First-principles data

According to DFT (r2SCAN), AlBGa2P3Sb (P3m1) (superlattice period 1 + 1) has a mean atomic volume of 20.0 Å^3/atom. At the DFT (r2SCAN) level, CsGaKPb2Tl (Pm) (superlattice period 2 + 2) shows a mean atomic volume of 37.7 Å^3/atom. According to DFT (r2SCAN), BiNbO4 (Cmc21) has a mean atomic volume of 13.9 Å^3/atom. In experiments on BiNbO4 (P-1), the volume is 13.55 Å³/atom (diffraction). According to DFT (r2SCAN), YbPdPtPb (P4/mmm) (2 + 2 superlattice) (remark: doubtful: two programs disagree under PBEsol) has a mean atomic volume of 19.7 Å^3/atom.